{"formula": "VMoN2", "sg": "P-3m1", "xc": "DFT-LDA", "volume per atom [Å³ per atom]": 9.0}
{"formula": "ordered In0.5Ga0.5P0.25Sb0.75", "sg": "Amm2", "xc": "vdW-DF-cx", "excess enthalpy over a mechanical mixture of Amm2 Ga4PSb3 and Amm2 In4PSb3 [meV/atom]": 14.14}
{"formula": "ordered In0.5Ga0.5S", "sg": "R3m", "xc": "PBE+D3(BJ)", "effective mass of electrons [m0]": 0.16}
{"formula": "TaNbS4", "sg": "P-6m2", "case": "neutral Nb-on-Ta antisite, 24-atom cell", "xc": "rVV10", "remark": "doubtful: the cells may differ in a second way, such as a distortion that only some of them made, so their differences needn't come from the stated change", "density of electronic states g(E) within roughly 0.4 eV on either side of the Fermi level [states/eV per atom]": 0.648}
{"formula": "ordered Sn0.125Si0.375Ge0.5", "sg": "P3m1", "case": "neutral germanium monovacancy (V_Ge) (site 4 of 4), 32-atom cell, from the pure elements", "xc": "AM05", "remark": "doubtful: it includes the strain energy of another functional's geometry", "defect formation energy [eV]": 3.18}
{"formula": "ordered GaTe0.5Se0.5", "sg": "R3m", "case": "free-standing 2D crystal, 3 layers", "xc": "PBE0@PBE", "calculated band-gap energy [eV]": 1.71, "lab value": "GaTe0.5Se0.5 (alloy, monoclinic, C2/m): band gap = 1.8 eV (nanostructure, photoluminescence)"}
{"formula": "SnBiSbTe4", "sg": "R3m", "case": "free-standing 2D crystal, 1 layer", "xc": "HSE06@PBE", "calculated band-gap energy [eV]": 0.93}
{"formula": "TiTaAl2", "sg": "Pmmm", "xc": "GGA-PBE", "density of electronic states g(E) within roughly 0.2 eV on either side of the Fermi level [states/eV per atom]": 0.621, "Fermi velocity averaged over the Fermi surface [10⁵ m/s]": 4.175}